| formula | symmetry | system | measured | theory | atomic volume [Å³/atom] |
|---|---|---|---|---|---|
| Bi1 Co2 In2 Ni2 Sb1 | Pm | 2 + 2 superlattice | - | vdW-DF-C09 | 17.5 |
| In1 La2 Ni4 Pb1 | P2/m | 2 + 2 superlattice | - | DFT-r2SCAN | 19.9 |
| Mo2 Ni3 Pt3 | R-3m | 1 + 1 superlattice | - | DFT-PBEsol | 13.5 |
| Ca1 Ge1 Ir1 Pt1 Si1 | P2<sub>1</sub>/m | 2 + 2 superlattice | - | SevenNet-0 (machine-learned potential) | 18.1 |
| Ca1 Mg1 O2 S2 Zn2 | P3m1 | 1 + 1 superlattice | - | DFT-r2SCAN | 16.1 |
| Ge2 O8 Ti1 Zr1 | P2/c | 2 + 2 superlattice | - | DFT-PBEsol | 11.1 |
| Ag4 Au2 Ni1 Pt1 | Pc | 2 + 2 superlattice | - | EAM (force field) | 15.9 |
| Ge1 Ni2 Si1 Zr1 | P4/mmm | 2 + 2 superlattice | - | SevenNet-l3i5 (machine-learned potential) | 14.5 |
| Co1 In1 Ni1 Sb1 | Pmn2<sub>1</sub> | - | - | PET-OMat-S (machine-learned potential) | 17.3 |
| NbIr3 | P63/mmc | - | NbIr3 (Pm-3m): volume 14.72 Å³/atom (diffraction) | DFT-r2SCAN | 14.9 |
| TaTiNb4Mo6 | Cmmm | 2 + 2 superlattice | - | DFT-r2SCAN | 16.5 |
| B2 Pu1 Rh3 | P6/mmm | - | - | PET-OMat-S (machine-learned potential) | 13.3 |